DFT results

According to PBEsol+D3(BJ), iodine at the selenium position (site 1 of 2) in beta-NaFeO2-type GaLiSe2 (substituted fraction x = 1/16) (remark: doubtful: it includes the strain energy of another functional's geometry) has a substitution energy of 1.1 eV.
According to rigid-ion Morse (force field), SnGeSi4O12 [C2] has a transverse speed of sound in a polycrystal of 2.704 km/s and an elastic Debye temperature of 365.9 K.
According to HSE06+D3(BJ), the Ga3As2Sb (010) surface [Imm2] (film 6.3 angstroms in thickness) has a computed smallest direct gap of 1.372 eV.
Experimentally, SnZnO3 (R-3) has an optical gap of 3.7 eV (at an unstated temperature, by optical absorption). According to HSE06@PBE, SnZnO3 [C2/m] has a computed smallest direct gap of 2.777 eV.